We ran rigid-ion Morse (force field) on MgCo₂O₃ (No. 36) (remark: without LO-TO splitting) and found that its highest zone-center phonon frequency is 646 cm-1.
Experiment gives TiNi3 (P63/mmc) a volume of 11.67 Å³/atom (diffraction). When γ′-TiNi₃ is calculated with PET-OMat-S (machine-learned potential), the volume is 11.7 Å³/atom.
We ran SevenNet-0 (machine-learned potential) on Sc₃AlO₆ (No. 146) and found that its volume is 11.1 Å³/atom.
We ran DFT-PBEsol on Ta5V2C6Si (R3m) and found that its formation energy is -0.59 eV/atom.
We ran DFT (r2SCAN) on Ga₄TeSe₂S (No. 156) (-3% biaxial strain parallel to (0001)) and found that its calculated band gap is 0.65 eV.
We ran HSEsol on GeSi₂O₆ (No. 5) and found that its calculated smallest direct gap is 6.575 eV.
We ran DFT-PBEsol on AlScN2 (P3m1) and found that its mean electron effective mass is 0.37 m_e.
We ran DFT (LDA) on SnGeGaSb₃Te₈ (No. 6) (ε_[010] = -2.4%, uniaxial) and found that its density of states within about 0.4 eV of the Fermi level is 0.383 states/eV per atom and its uniaxial stress, positive in tension is -1.335 GPa.